First-principles data

With DFT-PBEsol, we obtain for hexagonal KSnAs [P6_3mc, no. 186] (+1% equibiaxial strain in (10-10)) a hole mass (harmonic mean over directions) of 0.319 m_e, an energy relative to the unstrained cell of 0.990 meV/atom and a mean in-plane stress, positive in tension of 0.525 GPa.
Calculations on hexagonal BiF3 [P6_3/mmc, no. 194] (pressure: 10 GPa) with PET-OMAD-S (machine-learned potential) yield a volume of 12 Å³ per atom. In the lab, BiF3 (Fm-3m) at ambient pressure shows a volume of 12.10 Å³/atom (295 K, diffraction).
With DFT (LDA), we obtain for tetragonal K2ZrI4Br2 [I4/m, no. 87] (remark: without LO-TO splitting) a highest zone-center phonon frequency of 241 cm⁻¹.
Calculations on monoclinic Sc2CuC2 [C2/m, no. 12] ([001] axis strained by -3%, remaining dimensions unchanged) with DFT-PBEsol yield a density of states within about 0.2 eV of the Fermi level of 0.435 states/eV per atom, an energy relative to the unstrained cell of 6.286 meV/atom and a uniaxial stress, positive in tension of -5.158 GPa.